crystal	symmetry	case	theory	remark	result	observed
Ti4CoNiCu2	P4mm	+3.6% biaxial strain in the (110) plane	SevenNet-l3i5 (machine-learned potential)	-	ΔE vs. the undeformed cell 30.34 meV per atom; average in-plane normal stress (+ tensile, − compressive) 8.901 GPa	-
IPW	P6̄m2	-	rev-vdW-DF2	-	calculated band gap 0.00 eV	-
SnTe	Fm3̄m	on the lattice of GeTe	LDA	doubtful	density of states N(E) averaged over approximately E_F ± 0.2 eV 0.126 states/eV per atom	-
Li8SiGeO8	Amm2	-0.5% uniaxial strain along [010]	PBE+D3	-	effective mass of electrons 0.64 m0	-
O₂Ti (anatase)	-	-0.5% uniaxial strain along [110]	Buckingham (force field)	-	ΔE vs. the undeformed cell 0.148 meV per atom; σ (uniaxial, tension positive) -0.816 GPa	-
Si-III	-	+1% biaxial strain in the (001) plane	SCC-DFTB (tight binding)	-	cell volume per atom 18.8 A^3/atom	unstrained Si (Ia-3): volume 18.26 Å³/atom (diffraction)
F₁₁FeHf₂K	Cm	-	PBE+U	-	formation energy per atom -3.75 eV/atom	-
rock-salt HfN	-	-	PBE	-	density of states N(E) averaged over approximately E_F ± 0.2 eV 0.314 states/eV per atom; ⟨v_F⟩ 10.62 10⁵ m/s	-
Zr5Si3	I4/mcm	-	PBE	-	density of states N(E) averaged over approximately E_F ± 0.4 eV 0.940 states/eV per atom	-
C	Fd3̄m	-	PBEsol	-	cell volume per atom 5.6 A^3/atom	volume 5.67 Å³/atom (323 K, diffraction)
Al₂AsB₂N₃	Pmm2	at 2 GPa	HSE06@PBE	-	calculated smallest direct gap 1.681 eV	-
HfN₂W	P6̄m2	at 7.5 GPa	PBE	-	density of states N(E) averaged over approximately E_F ± 0.2 eV 0.274 states/eV per atom	-
C₂PbSi₂Sn	P3m1	+1.5% biaxial strain in the (0001) plane	LDA	-	density of states N(E) averaged over approximately E_F ± 0.2 eV 0.306 states/eV per atom	-
Ba₂MnSb₄Ti	I4̄m2	+1.5% shear strain between [110] and [001]	PBE	doubtful	mean nearest-neighbor separation 3.048 angstrom; shortest Sb–X distance (X in the first shell) 2.756 angstrom; longest Sb bond length in the first coordination shell 3.152 angstrom	-
Ge₂SnTe₃	Immm	-	r2SCAN	-	cell volume per atom 28.5 A^3/atom	-
Hf3ZrC3P	Pmmm	-	r2SCAN	-	formation energy per atom -1.10 eV/atom	-